Compound & Symmetry & Functional & Lowest direct quasiparticle bandgap at the evGW₀ level [eV] & measured \\
\hline
Ga2AlN3 & Imm2 & evGW0 from r²SCAN & 4.37 & Ga2AlN3 (alloy, P63mc): band gap = 4.09 eV (film, photoluminescence peak) \\
Hf(CN2)2 & Pbcn & evGW0 from r²SCAN & 4.93 & - \\
Al$_{2}$GeMgN$_{4}$ & I$\bar{4}$2m & evGW0 from r²SCAN & 5.52 & - \\
CGa$_{2}$S & I$\bar{4}$2d & evGW0 from r²SCAN & 2.83 & - \\
GaGeO$_{3}$ & P$\bar{3}$1m & evGW0 from r²SCAN & 5.06 & - \\
beta-C2S & - & evGW0 from r²SCAN & 8.22 & - \\
Bi2TeSe2 & Pnma & evGW0 from r²SCAN & 1.49 & Bi2TeSe2 (alloy, R-3m): band gap = 0.25 eV (ARPES at 10-80 K) \\
Ag$_{2}$BaF$_{4}$ & I4$_{1}$/a & evGW0 from r²SCAN & 4.82 & - \\
GeIn$_{2}$S & I$\bar{4}$2d & evGW0 from r²SCAN & 0.58 & - \\
LN-type zinc tin trioxide & - & evGW0 from r²SCAN & 3.92 & band gap = 3.4 eV \\
ordered Mg$_{0.5}$Hg$_{0.5}$Se & Pmn2$_{1}$ & evGW0 from r²SCAN & 1.69 & - \\